We ran HSE06 on rhombohedral KNbO3 and found that its computed band gap Eg is 3.67 eV. When TiSiO4 in I41/amd (no spin) is calculated with r2SCAN, the computed band gap Eg is 3.11 eV. We ran HSE06 on AuAlO2 in Pna21 and found that its computed band gap Eg is 2.94 eV. We ran HSE06 on BaPdF4 in I4/mcm and found that its computed band gap Eg is 3.79 eV. We ran an optimally tuned hybrid on wurtzite BP and found that its computed band gap Eg is 1.83 eV. In the lab, BP (adamantine, F-43m) shows a band gap of 2.0 eV (300 K). When PrYTe2 in R-3m is calculated with r2SCAN+rVV10 (remark: 4f levels left out), the computed band gap Eg is 0.00 eV. When Zn2InPN4 in Pmn21 is calculated with HSE06, the computed band gap Eg is 2.81 eV. We ran PBE0 on BeCl2 in Pa-3 and found that its computed band gap Eg is 8.71 eV. We ran r2SCAN+U on Cu2TaNbO6 in C2 and found that its computed band gap Eg is 1.87 eV. When rhombohedral LaAlO3 in R-3c is calculated with G0W0 with spin-orbit coupling, the computed band gap Eg is 6.05 eV. As measured, it has a band gap of 5.6 eV (single crystal, optical measurement). When SbTeI in Pnma is calculated with HSE06 with spin-orbit coupling, the computed band gap Eg is 1.25 eV. In the lab, SbTeI (phase not stated) shows an optical gap of 1.28 eV (in the basal plane, E perpendicular to c). When NdAsSe in Pnma is calculated with HSE06 (remark: 4f levels left out), the computed band gap Eg is 0.00 eV.